Calculated properties

According to DFT (LDA), ordered Hg0.5Zn0.5S [#8] (-1.5% uniaxial strain along [010]) has a theoretical band gap of 0.54 eV.

According to DFT-PBE, gamma-Si3N4 has a theoretical band gap of 3.40 eV. When it is measured, the band gap is 4.8 eV (c (cubic)).

At the AM05 level, AlGaInSb3 [#156] (-3.6% biaxial strain in the (0001) plane) shows a theoretical band gap of 0.00 eV.

At the DFT-HSE06 level, AlGdO3 [#167] shows a theoretical band gap of 6.43 eV. Experimentally, AlGdO3 (Pnma) has an optical gap of 7.08 eV (host exciton energy).

According to DFT-PBE, HfNbCN [P2/m] has a theoretical band gap of 0.00 eV.

According to HSE06@PBE, vacancy-ordered double perovskite Cs2PtCl6 [Fm-3m] (+1% uniaxial strain along [111], other dimensions held) has a theoretical band gap of 3.43 eV. In experiments on unstrained Cs2PtCl6 (Fm-3m), the optical gap is 2.16 eV (powder).

According to DFT-r2SCAN, FeScGe [#189] has a theoretical band gap of 0.00 eV.

At the DFT-HSE06 level, ordered Si0.5Ge0.5 [#164] (+4.5% biaxial strain in the (0001) plane) (remark: doubtful: the step to a band edge, which was taken from another method's bands, may not hold here) shows a theoretical band gap of 0.00 eV. Measurements on Si0.5Ge0.5 (alloy, amorphous) find an optical gap of 1.43 eV (film, hydrogenated a-Si,Ge:H, about 50 at.% Ge, magnetron sputtered, Tauc plot).

According to DFT-r2SCAN, InScYN3 [#44] (on the lattice of YScGaN3) has a theoretical band gap of 1.59 eV.

At the WC level, PdCo [#156] (no spin) shows a theoretical band gap of 0.00 eV. When Pd0.5Co0.5 (alloy) is measured, the band gap is 0 eV (metallic, no gap).

At the HSE06@PBE level, alpha-Ga2O3 (+2.4% uniaxial strain along [11-20]) shows a theoretical band gap of 4.23 eV. Experiment gives unstrained Ga2O3 (α, corundum, R-3c) a band gap of 5.1 eV.

At the HSE06@PBE level, a 2D sheet of BiSbSe3 shows a theoretical band gap of 1.05 eV.

According to PBE+rVV10L, spinel Al2ZnS4 has a theoretical band gap of 2.43 eV. When it is measured, the band gap is 3.42 eV (spinel).

According to HSE06@PBE, Si2CO6 [#5] (at 8 GPa) has a theoretical band gap of 8.88 eV.

At the DFT-PBE level, AlIn2P2Sb [#156] shows a theoretical band gap of 0.00 eV.

According to GW (G0W0@LDA), tetragonal HfO2 has a theoretical band gap of 6.55 eV. Measurements on HfO2 (phase not stated) find a band gap of 5.68 eV.

According to PBE0@PBE, CdCl2 [#164] has a theoretical band gap of 5.56 eV. Measurements on CdCl2 (phase not stated) find a band gap of 6.7 eV (35 K, approximate, onset of interband transition above exciton peak, reflectance).

According to DFT-PBE, ordered PbS0.25Se0.25Te0.5 [#25] (-1.6% biaxial strain in the (001) plane) has a theoretical band gap of 0.35 eV.

At the revPBE level, GeSi2N4 [#11] (-0.5% biaxial strain in the (010) plane) shows a theoretical band gap of 3.79 eV.

According to DFT-PBEsol, bct Sn [#139] (-3.6% uniaxial strain along [100], other dimensions held) has a theoretical band gap of 0.00 eV. In experiments on unstrained Sn (α (gray tin), Fd-3m), the band gap is 0.0 eV (zero-gap).

At the PBE+U level, SrCaHf2O6 [P4/mmm] (on the lattice of SrCaTi2O6) shows a theoretical band gap of 3.92 eV.

At the DFT (LDA) level, Pb3Se2Te [C2/c] shows a theoretical band gap of 0.39 eV.

At the DFT-HSE06 level, ordered Hf0.25Zr0.75O2 [#111] (-3% biaxial strain in the (110) plane, other dimensions held) shows a theoretical band gap of 5.73 eV.

According to HSE06@PBE, SnAg2Br6 [#225] has a theoretical band gap of 1.78 eV.